DFT results

crystal  space group  case  method  remark  result  observed
monoclinic PdNi$_{3}$Ge$_{4}$  Pm  uniaxial strain ∥ [100]: -3%, transverse dimensions constant  DFT-LDA  -  electronic density of states near the Fermi level (within about 0.2 eV) 0.322 states/eV per atom  -
cubic Sr$_{2}$HfZrO$_{6}$  Fm$\bar{3}$m  -  DFT (PBEsol)  -  cell volume per atom 14 Å³/atom  -
rhombohedral ZnGeN$_{2}$  R3m  at 10 GPa  RPBE  -  lowest optical-branch frequency at the BZ center (negative for an imaginary mode) 106.2 cm^-1  -
hexagonal Ti$_{3}$Pd$_{3}$GeSi$_{2}$  P$\bar{6}$2m  -  SCAN  -  electronic density of states near the Fermi level (within about 0.2 eV) 0.480 states/eV per atom  -
trigonal HfSiO$_{4}$  P$\bar{3}$m1  -  DFT (PBEsol)  doubtful: it includes the strain energy of another functional's geometry  ΔH$_{f}$ -2.8 eV atom⁻¹  HfSiO4 (I41/amd): formation enthalpy -2050 kJ/mol (powder, 298 K, drop solution calorimetry)
hexagonal GeSiO$_{4}$  P6$_{3}$  at 6 GPa  WC  -  average electron effective mass 0.54 m_e  -
monoclinic Co$_{2}$AlF$_{9}$  C2  -  PBE+U  -  total magnetic moment per atom 0.0 μB per atom  -
Heusler MnPt$_{2}$Al  Fm$\bar{3}$m  at the lattice parameters of MnAu$_{2}$Al  DFT (PBEsol)  -  total magnetic moment per atom 1.1 μB per atom  -
hexagonal Pd$_{2}$Ge  P6$_{3}$/mmc  at 12 GPa  DFT (PBEsol)  -  electronic density of states near the Fermi level (within about 0.2 eV) 0.483 states/eV per atom  -
monoclinic Ga$_{2}$Al$_{4}$As$_{3}$Sb$_{3}$  Cm  -1.5% biaxial strain parallel to (100)  DFT (PBEsol)  -  distance from antimony to the furthest atom in its first coordination sphere 2.653 angstrom; strain perpendicular to the (100) plane 1.463 %  -
tetragonal InBP$_{2}$  P$\bar{4}$m2  -  revPBE  -  lowest optical-branch frequency at the BZ center (negative for an imaginary mode) 117.6 cm^-1  -
hexagonal BaVSe$_{3}$  P6$_{3}$/mmc  ferromagnetic  DFT (PBEsol)  -  cell length a 6.864 angstrom; length of lattice vector c 5.849 angstrom; calculated density 5.918 g/cm3; mean nearest-neighbour distance 2.675 angstrom  BaVSe3 (P63/mmc): a = 6.999, c = 5.862 Å (295 K)
monoclinic Mg$_{2}$GeSnO$_{6}$  Cc  (100) plane strained biaxially by +1.5%, remaining dimensions unchanged  DFT (PBE)  -  average electron effective mass 0.35 m_e  -
trigonal Cs$_{4}$RhAgC$_{4}$  P$\bar{3}$m1  -  DFT (PBE)  -  cell volume per atom 30 Å³/atom  -
monoclinic ScTaO$_{4}$  P2$_{1}$  -  MACE-MPA-0 (machine-learned potential)  -  B$_{0}$ 203 GPa  -
2H-WSe2  P63/mmc  -  GW (G0W0 from PBE)  -  calculated band gap E$_{g}$ 1.2 eV  band gap 1.2 eV (n-type)
4H-Ag  P6$_{3}$/mmc  -  SCC-DFTB (tight binding)  -  electronic density of states near the Fermi level (within about 0.2 eV) 0.339 states/eV per atom; average band velocity magnitude at E$_{F}$ 11.52 10⁵ m/s  -
tetragonal Ga$_{2}$AsBi  P$\bar{4}$m2  -0.75% biaxial strain parallel to (110)  DFT (PBE)  -  cell length a 4.302 angstrom; length of lattice vector c 6.095 angstrom; calculated density 6.233 g/cm3; mean nearest-neighbour distance 2.595 angstrom; shortest center-to-vertex distance in the Bi coordination polyhedron 2.726 angstrom; distance from bismuth to the furthest atom in its first coordination sphere 2.726 angstrom  -
orthorhombic CrTiCN  Pmmm  -  DFT (PBE)  -  cell length a 2.976 angstrom; lattice constant b 3.033 angstrom; length of lattice vector c 4.176 angstrom; calculated density 5.546 g/cm3; mean nearest-neighbour distance 2.088 angstrom; shortest center-to-vertex distance in the C coordination polyhedron 2.088 angstrom  -
hexagonal WMoS$_{2}$Se$_{2}$  P$\bar{6}$m2  -  DFT (PBE)  doubtful: it includes the strain energy of another functional's geometry  ΔH$_{f}$ -0.7 eV atom⁻¹  -
gamma-GeTe  -  -  rev-vdW-DF2  doubtful  mean nearest-neighbour distance 2.872 angstrom; mean distance d$_{avg}$ of the 3 nearest atoms from the Te site 2.883 angstrom  -
B2 NiMn  -  -  WC  -  electronic density of states near the Fermi level (within about 0.2 eV) 0.783 states/eV per atom; average band velocity magnitude at E$_{F}$ 3.346 10⁵ m/s; spin polarization near the Fermi level -64.17 %; largest local magnetic moment (spin contribution) 3.377 μB  -
monoclinic SnC$_{3}$O$_{8}$  C2  -  MACE-MPA-0 (machine-learned potential)  -  ΔH$_{f}$ -1.1 eV atom⁻¹  -
tetragonal InAl$_{2}$F$_{9}$  P4/mmm  -  PET-MAD-S 1.6+D3(BJ) (machine-learned potential)  -  ΔH$_{f}$ -3.4 eV atom⁻¹  -
orthorhombic Mn$_{3}$CoNi$_{4}$  Cmmm  -  DFT (PBE)  -  cell length a 5.296 angstrom; lattice constant b 13.55 angstrom; length of lattice vector c 2.661 angstrom; calculated density 7.973 g/cm3; mean nearest-neighbour distance 2.509 angstrom; shortest center-to-vertex distance in the Co coordination polyhedron 2.494 angstrom  -
Mo2S3Se  P3m1  -  DFT-LDA  -  harmonic mean of the directional hole effective masses 0.756 m_e  -
SnHfSi2O8  Pmmm  -  DFT-LDA  -  cell volume per atom 10 Å³/atom  -
orthorhombic InAl$_{3}$Sb$_{4}$  Amm2  ε_[001] = +2%, uniaxial  DFT (PBEsol)  -  calculated minimum direct energy gap 0.512 eV  -
Nb4Co7Cu  P2/m  +1.5% uniaxial strain along [001]  DFT (PBE)  -  cell volume per atom 13 Å³/atom  -
rhombohedral SnZnSSe  R3m  -  GLLB-SC  -  average electron effective mass 0.52 m_e  -
rhombohedral Mn$_{2}$SeTe  R$\bar{3}$m  +3.6% [11$\bar{2}$0]/[1$\bar{1}$00] shear strain  DFT (PBEsol)  -  total magnetic moment per atom 0.0 μB per atom  -
MnS  Cmc21  -  PET-OMat-S+D3(BJ) (machine-learned potential)  doubtful  B$_{0}$ 44 GPa  MnS (Fm-3m): bulk modulus 74 GPa (powder, X-ray diffraction in a diamond anvil cell)